Crystal	Space group	System	Method	Remark	Result	expt.
trigonal Zr$_3$TiC$_2$Sn$_2$	P3m1	-	DFT (PBEsol)	-	ΔE$_f$ -0.9 eV/atom	-
triclinic C$_8$H$_8$Fe$_2$N$_8$O$_4$S$_2$	P-1	-	r2SCAN+D3(BJ)	doubtful: a label or description may not fit the structure that was computed; without LO-TO splitting	maximum zone-center phonon frequency (no LO-TO splitting) 3215 cm^-1	-
orthorhombic Hf$_3$Ta$_4$TiSi$_4$	Amm2	biaxial ε$_∥$ = -2%, (001) plane	DFT (PBEsol)	-	volume 16 Å^3/atom	-
rhombohedral ZnMn$_2$GeO$_6$	R3	-	PET-OMat-S (machine-learned potential)	-	bulk modulus K 140 GPa	-
tetragonal Li$_2$BaCrO$_4$	I-42m	cell parameters taken from Li$_2$SrCrO$_4$	OFR2	-	maximum spin magnetic moment on a single atom 1.720 Bohr magnetons	-
monoclinic K$_2$Au$_2$ZrTe$_4$	C2	-	DFT-LDA	doubtful: it includes the strain energy of another functional's geometry	configurational energy relative to the ordered C222 structure containing 100% unlike pairs 109.2 meV atom⁻¹	-
orthorhombic Nb$_2$WReS$_8$	Pmm2	-	r2SCAN meta-GGA	doubtful: it includes the strain energy of another functional's geometry	ΔE$_f$ -0.9 eV/atom	-
orthorhombic LaAuZn$_2$Si	Imm2	uniaxially strained by +1.2% along [100]	DFT (PBEsol)	-	volume 19 Å^3/atom	-
tetragonal PtNi$_2$CuCo$_4$	P4mm	-	r2SCAN meta-GGA	-	N(E) within ~0.2 eV of E$_F$ 0.676 states/eV per atom; spin polarization ratio near the Fermi energy -57.93 %; maximum spin magnetic moment on a single atom 2.033 Bohr magnetons	-
Cs6TeSO8F2	F-43m	+3% biaxial strain in the (111) plane	DFT-LDA	-	calculated energy gap 2.1 eV	-
triclinic Ru$_2$PdNiSiGe$_3$	P1	P1 configuration, 50% heteroatomic pairs	HSE06 hybrid DFT	doubtful: it includes the strain energy of another functional's geometry	relative energy vs. Cm ordering -0.537 meV atom⁻¹	-
rhombohedral Sc$_4$Se$_3$Te$_3$	R-3m	biaxial ε$_∥$ = +0.75%, (0001) plane	SevenNet-0+D3(BJ) (machine-learned potential)	-	strain energy 0.603 meV atom⁻¹; mean in-plane stress σ$_∥$ (positive = tensile) 0.500 GPa	-
monoclinic InB$_3$N$_4$	Cm	-	r2SCAN+rVV10	-	lowest zone-center optical phonon frequency (negative if imaginary) 56.80 cm^-1	-
tetragonal BeCaO$_2$	I-42d	-	PBEsol+U+SOC	-	calculated minimum direct band gap 4.878 eV	-
FeAu	R-3m	spins alternating (0001) planes	r2SCAN meta-GGA	-	volume 15 Å^3/atom	-
SeO2	Pmc21	+0.75% biaxial strain in the (100) plane	MACE-MPA-0+D3(BJ) (machine-learned potential)	-	volume 15 Å^3/atom	unstrained SeO2 (P42/mbc): volume = 14.65 Å³/atom (173 K, diffraction)
tetragonal SiH$_8$	I-4m2	pressure: 1 GPa	DFT-LDA	without LO-TO splitting	maximum zone-center phonon frequency (no LO-TO splitting) 4052 cm^-1	-
Sc3As2Te	P-3m1	-	MS1	-	calculated energy gap 0.0 eV	-
rhombohedral Ba$_2$LaTaO$_6$	R-3	uniaxially strained by -0.75% along [1-100]	BEEF-vdW	-	volume 17 Å^3/atom	-
cubic Zn$_2$Ge	Fm-3m	-	r2SCAN meta-GGA	-	ΔE$_f$ 0.1 eV/atom	-
hexagonal ScAuGa	P-6m2	-	AM05	-	volume 18 Å^3/atom	-
rhombohedral CaSn$_4$Se$_5$	R-3m	+3.6% shear, axes [0001] and [11-20]	HSEsol	-	calculated minimum direct band gap 0.177 eV	-
orthorhombic Zr$_3$Sc$_3$Rh$_4$In$_6$	Amm2	pressure: 16 GPa	r2SCAN meta-GGA	-	volume 18 Å^3/atom	-
cubic MgPd$_2$Ga	Fm-3m	-	DFT-LDA	-	N(E) within ~0.2 eV of E$_F$ 0.386 states/eV per atom; ⟨v$_F$⟩ 8.739 10⁵ m/s	-